Calculated properties

| Compound | Space group | System | lab value | Method | Remark | Result |
|---|---|---|---|---|---|---|
| copper nickel tungsten sulfide Cu3Ni2W2S11 | P3 | - | - | r2SCAN+rVV10 | - | volume 17.8 Å³/atom |
| Pu-Ag-Hg compound Pu5AgHg2 | Cmmm | - | - | r²SCAN | - | volume 26.4 Å³/atom |
| FeLiP2O7 | Aem2 | - | FeLiP2O7 (P21): optical gap = 2.58 eV (single crystal, absorption edge in optical transmission) | r2SCAN+U | - | calculated least direct gap 2.95 eV |
| lutetium oxide Lu4O5 | C2 | - | - | r²SCAN | - | density 9.32 g/cm³; energy above competing phases 61 meV/atom; cohesive energy 7.02 eV/atom |
| tantalum molybdenum nitride Ta2MoN | P21/c | - | - | r²SCAN | - | magnetic moment 0.00 μB/atom |
| magnesium vanadium oxide Mg5VO6 | P-3m1 | - | - | r2SCAN+U | - | formation energy -2.90 eV/atom |
| nickel palladium antimonide Ni2Pd7Sb | P4/nmm | (101) slab | - | r²SCAN | - | work function 4.72 eV |
| Co5Pd3 | P4/mmm | - | - | r²SCAN | the magnetic order is undecided | magnetic moment 1.32 μB/atom |
| samarium yttrium sulfide Sm3YS4 | Pm-3m | (100) slab | - | r²SCAN | - | surface energy 0.66 J/m2 |
| ScNiCuGa | F-43m | - | - | r²SCAN | - | bulk modulus 131 GPa |
| cobalt aluminum sulfide CoAlS3 | Pnma | - | - | r²SCAN | - | bulk modulus 50 GPa |
| Ag2S2O5 | Imm2 | - | - | r2SCAN+rVV10 | - | volume 14.0 Å³/atom |
| silver gold selenide AgAu5Se3 | C2/c | - | - | r2SCAN+rVV10 | - | density 11.53 g/cm³; energy above competing phases 45 meV/atom; cohesive energy 3.41 eV/atom; states at Fermi level 0.01 per eV per atom |
| lead tin telluride PbSnTe2 | P4/mmm | - | - | HSE06 | without spin-orbit coupling | calculated band gap 0.28 eV |
| sodium rhodium niobium oxide NaRh2NbO6 | P1 | - | - | r²SCAN | - | formation energy -1.77 eV/atom |
| tantalum niobium carbide Ta2NbC3 | Immm | - | - | linear response in r2SCAN | - | electron-phonon coupling λ in r2SCAN 0.89 |
| Na-Os-Pb compound Na3Os5Pb2 | P21/c | - | - | r²SCAN | - | formation energy -0.03 eV/atom |
| magnesium aluminum oxide MgAl2O4 | Pc | - | MgAl2O4 (Fd-3m): density = 3.58 g/cm³ (293 K), cohesive energy = 6.101 eV per atom | r²SCAN | - | density 2.76 g/cm³; cohesive energy 6.03 eV/atom |
| bismuth copper titanium oxide BiCuTiO4 | Pca21 | - | - | r2SCAN+rVV10 | - | volume 13.4 Å³/atom |
| BiMoO4 | P-1 | - | - | r2SCAN+rVV10 | - | density 7.94 g/cm³; energy above competing phases 86 meV/atom; cohesive energy 5.13 eV/atom; states at Fermi level 0.05 per eV per atom |
| Sr2Bi3RuO12 | C2 | - | - | HSE06 | - | calculated band gap 2.23 eV |
| Ru2O2(SO4) | P2/c | - | - | r2SCAN+rVV10 | - | density 4.77 g/cm³; energy above competing phases 242 meV/atom; cohesive energy 4.71 eV/atom |
| magnesium oxide Mg3O2 | Immm | - | - | r²SCAN | - | formation energy -2.12 eV/atom |
| nickel zirconium oxide Ni2ZrO5 | P21/c | - | - | r2SCAN+U | the magnetic order is undecided | magnetic moment 0.00 μB/atom |
| tin germanide SnGe | P21/m | (110) slab | - | r²SCAN | - | surface energy 0.81 J/m2 |
| Pt-Ga-Al compound PtGaAl | F-43m | - | - | PBEsol | - | volume 17.1 Å³/atom |
| silver iron zirconium oxide Ag2Fe2ZrO5 | P-1 | - | - | PET-OMat, harmonic, on a structure that the potential relaxed and DFT didn't | - | lowest optical phonon at Γ (negative if imaginary) by a learned potential 8 cm⁻¹; highest phonon at Γ without the LO shift by a learned potential 755 cm⁻¹; lowest phonon among the waves that double the cell (negative if imaginary) by a learned potential 5 cm⁻¹; most imaginary phonon (negative, or 0 if there is none) by a learned potential 0 cm⁻¹; top of the phonon spectrum by a learned potential 755 cm⁻¹; mean phonon frequency by a learned potential 291 cm⁻¹ |
| TcFe10NiBaO19 | P63mc | - | - | r²SCAN | - | largest atomic moment 3.81 μB; magnetisation 0.64 T; lead of parallel spins over the best other order -326 meV per magnetic atom |
| cesium chromium arsenide CsCrAs | P4/nmm | - | - | r²SCAN | - | bulk modulus 19 GPa |
| MnInO5As | C2/c | - | - | r2SCAN+U+rVV10 | - | formation energy -1.78 eV/atom |
| lanthanum indium gallium oxide LaInGa2O6 | Pnma | - | - | r²SCAN | - | volume 12.1 Å³/atom |
| Ti4ZnN2 | Cmcm | - | - | r²SCAN | - | density 5.51 g/cm³; energy above competing phases 16 meV/atom; cohesive energy 5.54 eV/atom; states at Fermi level 0.34 per eV per atom |